Task: estimate the DFT-PBEsol result for W2RuNi (Pmm2) (-1% uniaxial strain parallel to [001]) (remark: without LO-TO splitting).
Answer: ω_max(Γ) 242 cm-1

Task: estimate the DFT-PBEsol result for La5Si (Cmmm) (remark: without LO-TO splitting).
Answer: ω_max(Γ) 172 cm-1

Task: estimate the SevenNet-0 (machine-learned potential) result for AgMgBO3 (P-1).
Answer: bulk modulus B 101 GPa

Task: estimate the DFT (LDA) result for MgSnTe (F-43m).
Answer: ΔEf 0.08 eV/atom

Q: What does DFT-PBEsol give for Ca2Zn2GeSn (P-6m2) (cell parameters taken from Sr2Zn2GeSn)?
A: The calculated E_gap is 0.00 eV.

Task: estimate the vdW-DF result for TiMnPb (P63/mmc) (remark: doubtful).
Answer: average DOS within approximately ±0.2 eV of the Fermi level 0.882 states/eV per atom, DOS spin polarization near EF -11.54 % and largest on-site spin moment 3.415 μ_B

Q: What does DFT-r2SCAN give for Ge3Se2Te (C2/c) (remark: doubtful: the gap is so narrow that the bands may be inverted)?
A: The me* is 0.13 mₑ.

Task: estimate the DFT-r2SCAN result for Zr2RuRh (Fm-3m).
Answer: ΔEf -0.75 eV/atom

Task: estimate the DFT-PBEsol result for Sr2PdPtP2 (Pc).
Answer: bulk modulus B 92 GPa

Q: What does DFT (LDA) give for In2O3 (C2/m)?
A: The average volume per atom is 13.0 A^3/atom.
Measurements on In2O3 (R-3c) find a volume of 12.61 Å³/atom (diffraction).

Task: estimate the SevenNet-0+D3(BJ) (machine-learned potential) result for SiSbSe3 (R-3).
Answer: average volume per atom 25.1 A^3/atom

Q: What does DFT-PBEsol give for CaNbNO2 (P4mm)?
A: The ΔEf is -2.33 eV/atom.

Q: What does SG4 give for BeZnPb2Sb3P (P1)?
A: The calculated E_gap is 0.00 eV.

Q: What does DFT-HSE06 give for GdGaO3 (gadolinium orthogallate) (R3c)?
A: The average volume per atom is 11.3 A^3/atom.

Q: What does DFT-PBEsol give for GaAl2P3 (I-4m2) (-1.2% uniaxial strain parallel to [001])?
A: The calculated E_gap is 1.36 eV.

Task: estimate the rVV10 result for Sc2C (discandium carbide) (P-3m1).
Answer: average volume per atom 18.0 A^3/atom